{"formula": "UAuSb2", "sg": "P4/nmm", "xc": "PBEsol+D3(BJ)-ATM", "density of states within about 0.4 eV of the Fermi level [states/eV per atom]": 1.653, "largest spin moment on one atom [μB]": 2.131}
{"formula": "zircon-type ZrSiO4", "xc": "SCAN", "volume [Å³ per atom]": 10.9, "observed": "volume = 10.97 Å³/atom (diffraction)"}
{"formula": "MoIr5", "sg": "C2/m", "case": "(010) facet, 7.7-Å-thick slab", "xc": "PET-MAD-S 1.6 (machine-learned potential)", "surface energy [J/m²]": 3.21}
{"formula": "Sc8Ru2ZnCu", "sg": "I4/mmm", "xc": "GGA-PBEsol", "density of states within about 0.4 eV of the Fermi level [states/eV per atom]": 1.074, "energy of mixing from Sc4RuZn and Sc4RuCu in the P4/mmm structure [meV/atom]": 6.460, "highest zone-centre vibration of the computed cell [cm⁻¹]": 287.1}
{"formula": "Ga2Se2Te", "sg": "I41md", "case": "Ti replacing Ga, 1 in every 16 substituted", "xc": "r²SCAN", "lattice constant a [Å]": 7.363, "lattice constant c [Å]": 10.85, "mean distance from the doped site to its 4 nearest neighbours [Å]": 2.543, "change in volume per atom [%]": 0.789}
{"formula": "Ag3Cu2Al2", "sg": "R3m", "xc": "EAM (force field)", "lowest optical phonon at the zone centre (negative if imaginary) [cm⁻¹]": 36.10}
{"formula": "TaMoRh3Co3", "sg": "P-6m2", "case": "neutral Mo-on-Co antisite, 24-atom supercell, elemental reference states", "xc": "AM05", "remark": "doubtful: it includes the strain energy of another functional's geometry", "defect formation energy [eV]": 0.48}
{"formula": "1T-titanium(IV) sulfide", "xc": "HISS", "calculated widest gap near the Fermi level [eV]": 0.953, "calculated gap between filled and empty levels [eV]": 0.953, "observed": "band gap = 0.17 eV (1T)"}
{"formula": "Y8CN3", "sg": "R-3m", "xc": "HSE", "density of states within about 0.4 eV of the Fermi level [states/eV per atom]": 0.506}
{"formula": "Sc5PdNi4", "sg": "P4/mmm", "case": "neutral Pd-on-Sc antisite (site 1 of 3), 40-atom supercell, elemental reference states", "xc": "GGA-PBEsol", "defect formation energy [eV]": 0.39}
{"formula": "Ti5GeSb2", "sg": "C2/c", "xc": "r²SCAN", "density of states within about 0.4 eV of the Fermi level [states/eV per atom]": 0.798}
{"formula": "Sr7Ag3", "sg": "P63mc", "case": "Au replacing Ag, 1 in every 12 substituted", "xc": "r²SCAN", "density of states within about 0.4 eV of the Fermi level [states/eV per atom]": 0.830}
{"formula": "Ca3SnSe4", "sg": "P4/mmm", "case": "(110) facet, 5.9-Å-thick slab", "xc": "HSE", "electron affinity [eV]": 2.29}
{"formula": "Y3LuNi16Cd4", "sg": "P-43m", "xc": "MACE-MPA-0 (machine-learned potential)", "bulk modulus [GPa]": 127}
{"formula": "Ti2Rh3Cu", "sg": "P-3m1", "case": "(10-10) facet, 11.1-Å-thick slab", "xc": "HSE", "calculated band gap [eV]": 0.00}
{"formula": "TiW6", "sg": "R-3", "case": "(11-20) facet, 5.9-Å-thick slab", "xc": "r²SCAN", "surface energy [J/m²]": 3.81}